PET-MAD-S 1.6 (machine-learned potential) gives tetragonal PtTeO₄ (I-4, no. 82) a volume of 15.1 Å³/atom.

r²SCAN+rVV10 predicts that rhombohedral Sn₂HfS₆ (R-3, no. 148) has a volume of 23.0 Å³/atom.

WC predicts that trigonal AlGa₅P₄As₂ (P3m1, no. 156) has a volume of 21.6 Å³/atom.

In experiments on CoPt3 (Pm-3m), the volume is 14.06 Å³/atom (diffraction). HSE06 gives L12-ordered CoPt₃ a volume of 14.6 Å³/atom.